When NiPd2Si6 (Immm) is calculated with SevenNet-l3i5 (machine-learned potential), the lowest Γ-point phonon frequency excluding acoustic modes (imaginary reported as negative) is 65.45 cm-1. We ran r²SCAN on V2Nb2CN3 (Imm2) (uniaxial strain ε = -1.5% along [001]) and found that its cell volume per atom is 9.8 Å3/atom. We ran PBE on NbSnH4 (R-3m) and found that its theoretical energy band gap is 0.00 eV. When Ga2InLuO6 (R3) ((0001) in-plane biaxial strain of +1.6%) is calculated with PBEsol, the unit-cell edge length a is 5.331 Å, the unit-cell parameter c is 14.01 Å, the crystal density is 7.587 g/cc, the mean nearest-neighbour distance is 2.008 Å, the min. Lu–1NN distance is 2.149 Å and the distance from Lu to its farthest first-shell neighbor is 2.274 Å. When CsAsF6 (R-3) (on the lattice of CsSbF6) is calculated with LDA, the mean nearest-neighbour distance is 1.912 Å and the average nearest-neighbor distance at the 6-coordinate As site is 1.752 Å. We ran PBEsol on GaRu (Pm-3m) (using the RuSi cell parameters) and found that its bulk modulus B0 is 332 GPa. We ran PBE on Ti4Co5Ni (P4/mmm) (+2.4% uniaxial strain along [100], other dimensions held) and found that its theoretical energy band gap is 0.00 eV. When rutile titanium(IV) oxide (P42/mnm) ((100) in-plane biaxial strain of +1.2%) is calculated with PET-OMAD-S (machine-learned potential), the cell volume per atom is 10.4 Å3/atom. Experiment gives unstrained TiO2 (P42/mnm) a volume of 10.39 Å³/atom (diffraction). We ran LDA on YLaN2 (R-3m) (remark: doubtful: it includes the strain energy of another functional's geometry) and found that its energy relative to the C2/m ordering is -12.34 meV atom⁻¹. We ran PET-OMAD-S (machine-learned potential) on TiNb2Si6 (C222) (remark: without LO-TO splitting) and found that its top zone-centre optical mode is 384 cm-1. We ran PBEsol+D3(BJ) on Zn3MgSe4 (P3m1) ((0001) in-plane biaxial strain of +1.5%) and found that its theoretical direct band gap is 1.539 eV. When InAl2P3 (P3m1) is calculated with GW (G₀W₀@LDA), the theoretical direct band gap is 2.698 eV. When Al3GaSb2As2 (R3m) is calculated with AM05, the theoretical energy band gap is 0.00 eV. We ran PET-OMat-S (machine-learned potential) on CdCa6Sr (P4/mmm) ((001) in-plane biaxial strain of -1.6%) (remark: doubtful: it relaxed to a cell whose proportions differ from the given one's by over 8%) and found that its strain energy is 0.825 meV atom⁻¹ and its mean in-plane stress σ∥ (positive = tensile) is -0.206 GPa. When Os6VB3 (Cm) is calculated with PBE, the cell volume per atom is 11.7 Å3/atom. We ran PBEsol on Ni6Fe5Mn (P4/mmm) and found that its density of states N(E) averaged over approximately EF ± 0.4 eV is 0.943 states/eV per atom, its spin polarisation near the Fermi level is -7.84 % and its largest atomic spin magnetic moment is 2.521 Bohr magnetons. When Fe (Im-3m) is calculated with EAM (force field), the cell volume per atom is 11.6 Å3/atom. In experiments on Fe (Im-3m), the volume is 11.77 Å³/atom (300 K, diffraction). We ran PBEsol on Ba3Zr2O7 (I4/mmm) (remark: doubtful: it includes the strain energy of another functional's geometry) and found that its formation energy per atom is -3.31 eV atom⁻¹. When Ge3Si3N8 (P-6) is calculated with rev-vdW-DF2 (remark: doubtful), the hole effective mass (harmonic mean over directions) is 4.746 m0. When γ-lanthanum metal is calculated with PET-OMAD-S (machine-learned potential) (remark: doubtful: the cell is unstable against strain in DFT), the elastic stiffness constant C11 is -2.85 GPa, the elastic stiffness constant C12 is 35.74 GPa and the elastic stiffness constant C44 is 3.69 GPa. Measurements on it find a C44 of 10 GPa (bcc, bcc phase, stabilised by temperature). When Ruddlesden-Popper Sr2SnO4 (I4/mmm) (-1% biaxial strain in the (100) plane) is calculated with PBE+D3, the electron effective mass is 0.37 m0. When Cu2O (Pn-3m) is calculated with PBE, the unit-cell edge length a is 4.309 Å, the crystal density is 5.942 g/cc and the mean nearest-neighbour distance is 1.866 Å. Measurements on Cu2O (Pn-3m) find a = 4.27 Å and a density of 6.14 g/cm³ (298 K). When calcium digermanide (CaGe2) (P6/mmm) (using the EuGe2 cell parameters) is calculated with LDA, the mean nearest-neighbour distance is 2.710 Å and the average nearest-neighbor distance at the 12-coordinate Ca site is 3.187 Å. We ran r²SCAN on Ti2LaKO6 (Pmm2) (shear strain of +3.6% between the [001] and [010] directions) and found that its theoretical energy band gap is 2.37 eV. We ran SevenNet-l3i5 (machine-learned potential) on SnTiBa2Se6 (P4/mmm) and found that its cell volume per atom is 28.8 Å3/atom. When YSc2InN4 (I-4m2) (-3% uniaxial strain along [110]) is calculated with PBEsol, the unit-cell edge length a is 4.573 Å, the unit-cell parameter c is 9.315 Å, the crystal density is 5.966 g/cc, the mean nearest-neighbour distance is 2.243 Å, the min. Y–1NN distance is 2.290 Å and the distance from Y to its farthest first-shell neighbor is 2.408 Å. We ran HSE06 on AlScYN3 (P3m1) and found that its theoretical energy band gap is 1.32 eV. When AlBe3 (P-6m2) is calculated with MACE-MPA-0 (machine-learned potential) (remark: doubtful: it relaxed to a cell whose proportions differ from the given one's by over 8%; without LO-TO splitting), the top zone-centre optical mode is 562 cm-1. We ran PBE on Zn2MgO3 (Cmc21) (uniaxial strain ε = -0.8% along [010]) and found that its distance from Mg to its farthest first-shell neighbor is 1.995 Å and its mean strain normal to the load axis is 0.273 %. When SnCdSb2 (R3m) (uniaxial strain ε = -0.75% along [1-100]) is calculated with LDA, the density of states N(E) averaged over approximately EF ± 0.2 eV is 0.211 states/eV per atom, the mean Fermi velocity ⟨vF⟩ is 4.796 10⁵ m/s, the strain energy is 0.234 meV atom⁻¹ and the uniaxial tensile stress (negative in compression) is -0.289 GPa. When fluorite-type Sn2Pt ((001) in-plane biaxial strain of -1.6%) is calculated with PBEsol (remark: without LO-TO splitting), the top zone-centre optical mode is 153 cm-1. When La2FeTiO6 (P4/mmm) (at 6 GPa) is calculated with PBE, the cell volume per atom is 11.8 Å3/atom.